Calculated properties

At the r²SCAN level, TeSe₂O₆ (P2₁/c) shows an electron density of states mass of 0.49 m_e, an effective density of conduction states at 300 K of 8.6e+18 per cm³, a distance to the next conduction band of 0.52 eV, a hole mass of 0.53 m_e, a hole density of states mass of 1.2 m_e and an effective density of valence states at 300 K of 3.3e+19 per cm³.
In experiments on C12H14FeN4O6 (P-1), the volume is 9.95 Å³/atom (298 K, diffraction). According to r²SCAN+rVV10, C₁₂H₁₄FeN₄O₆ (P-1) has a volume of 9 Å³ per atom.